Formula	Symmetry	Case	Method	Remark	Bulk modulus K [GPa]	expt.
cubic Sn3P4	P-43m, #215	cell parameters taken from Ge3P4	r2SCAN	-	91	-
V2Pt3	Cmcm	on the lattice of V2Ni3	PBEsol	-	681	-
monoclinic GaBNP	C2/m, #12	-	r2SCAN+rVV10	-	80	-
tetragonal Cd4MnS4Se	I-4, #82	FM ordering	PBEsol	-	61	-
monoclinic CoPd2NiSi4	Pm, #6	-	MACE-MPA-0 (machine-learned potential)	-	166	-
NaCl-type CsH	-	-	PET-OMat-S (machine-learned potential)	-	9	bulk modulus 7.6 GPa (X-ray diffraction)
cubic LaO2	Fm-3m, #225	-	AM05	doubtful: the cell is unstable against strain in DFT	121	-
trigonal GaB2NP2	P3m1, #156	-	r2SCAN	-	170	-
hexagonal YZn2Al	P6_3/mmc, #194	cell parameters taken from YPd2Al	r2SCAN	-	80	-
cubic Cd3PbSe4	Pm-3m, #221	-	PBEsol	-	65	-
orthorhombic Pd6AuAl2	Fmmm, #69	-	MACE-MPA-0 (machine-learned potential)	-	147	-
monoclinic PdNi2	C2/m, #12	-	PET-OMat-S (machine-learned potential)	-	185	-
NiAs-type NiSe	-	-	PET-OMat-S (machine-learned potential)	-	110	-
InAl2P3	Imm2	on the lattice of InAl2As3	SevenNet-0+D3(BJ) (machine-learned potential)	-	44	-
monoclinic In3GaAl2PN5	Cm, #8	-	PET-MAD-S 1.6 (machine-learned potential)	-	141	-
KZnP	P-6m2	-	BEEF-vdW	-	36	-
tetragonal Ga4As3Sb	P-4m2, #115	cell parameters taken from In4As3Sb	r2SCAN	-	19	-
hexagonal Y8Fe	P-62m, #189	-	SevenNet-l3i5 (machine-learned potential)	-	45	-
M-fergusonite LuNbO4	-	-	PBEsol	-	163	-
C15 HfW2	Fd-3m, #227	cell parameters taken from TaW2	r2SCAN	-	282	-
orthorhombic Mo3Rh4Ir	Cmm2, #35	-	PBEsol	-	301	-
anatase TiO2	I4_1/amd, #141	-	Buckingham (force field)	-	176	bulk modulus 179 GPa (anatase, single crystal, 298 K, high-pressure single-crystal X-ray diffraction)
NiFe2TiO6	R3	-	PET-OMat-S (machine-learned potential)	-	182	-
monoclinic Ni7Cu2	C2/m, #12	-	EAM (force field)	-	169	-
tetragonal Ti8Mn3Ag	P4/mmm, #123	-	r2SCAN	-	139	-
orthorhombic CdHg3STe3	Amm2, #38	-	r2SCAN	-	43	-
monoclinic Ti3N2O	C2/m, #12	cell parameters taken from Ti3C2O	MACE-MPA-0 (machine-learned potential)	-	195	-
monoclinic Fe2Co2Pt5Au3	Cm, #8	-	EAM (force field)	-	233	-
Sc3Pd2In4	P-6	-	PBEsol	-	95	-
monoclinic Ru4Rh2NiAl7	C2/m, #12	-	PBEsol	-	212	-
hexagonal AuNiSn	P-62m, #189	-	MACE-MPA-0 (machine-learned potential)	-	110	-
monoclinic Ag5Ga3	C2/m, #12	-	PET-OMat-S (machine-learned potential)	-	71	-